Simulation summary

Formula	Space group	Method	Remark	Formation enthalpy [eV atom⁻¹]	experiment
CoMnCSe	Pmn2₁, #31	optB86b-vdW	doubtful: it includes the strain energy of another functional's geometry	0.08	-
ZrPdSi₂	Pmn2₁, #31	PBE	-	-0.64	-
Nb5P6	P63/mcm	PBEsol	doubtful: it includes the strain energy of another functional's geometry	-0.75	-
TlTe	I4/mcm, #140	PET-OMAD-S (machine-learned potential)	-	-0.21	formation enthalpy -45 kJ/mol (at 298 K, by electromotive force measurements)